LDA predicts that simple cubic bismuth has a volume of 32.6 Å³ per atom. Experimentally, Bi (R-3m) has a volume of 35.38 Å³/atom (diffraction).
PET-OMat-S+D3(BJ) (machine-learned potential) predicts that Ba2AgSi3 in Fddd (-2.4% uniaxial strain along [001]) has a volume of 25.5 Å³ per atom. In experiments on unstrained Ba2AgSi3 (Fddd), the volume is 26.30 Å³/atom (diffraction).
SevenNet-0 (machine-learned potential) predicts that MgSiN2 in R3m (+1.5% biaxial strain in the (0001) plane) has a volume of 11.4 Å³ per atom.
LDA predicts that hexagonal close-packed ruthenium has a volume of 13.1 Å³ per atom. Experimentally, it has a volume of 13.55 Å³/atom (diffraction).
PBEsol predicts that HfZr3O8 in Amm2 (+1.5% uniaxial strain along [100]) has a volume of 11.1 Å³ per atom.
PBEsol predicts that Sc4AlN5 in I4/mmm, no. 139 has a volume of 10.7 Å³ per atom.
PBEsol predicts that GaAlN2 in R-3m, no. 166 has a volume of 8.9 Å³ per atom.
PBE predicts that InGa2N3 in Cm, no. 8 (-2% biaxial strain in the (100) plane) has a volume of 12.8 Å³ per atom.
LDA gives BN (boron nitride) in P-6m2, no. 187 a volume of 8.4 Å³ per atom. As measured, BN (F-43m) has a volume of 5.91 Å³/atom (diffraction).
PBE gives Ni in Fm-3m a volume of 11.1 Å³ per atom. When it is measured, the volume is 10.94 Å³/atom (diffraction).
PBE+U gives Gd3Al3B2Si in P63/mmc a volume of 18.6 Å³ per atom.
PBE predicts that Mg2SO in P4/mmm, no. 123 has a volume of 14.1 Å³ per atom.
r2SCAN predicts that In2B3N3P2 in Cm, no. 8 (at 5 GPa) has a volume of 11.4 Å³ per atom.
PET-OMat-S (machine-learned potential) predicts that Pt8In2Se in P4/mmm has a volume of 17.0 Å³ per atom.
PBE+D3(BJ) gives Bi3Te2Se in P3m1, no. 156 (-1.6% biaxial strain in the (0001) plane) a volume of 31.6 Å³ per atom.
PBEsol gives AlGaBi2 in P4/mmm, no. 123 a volume of 24.5 Å³ per atom.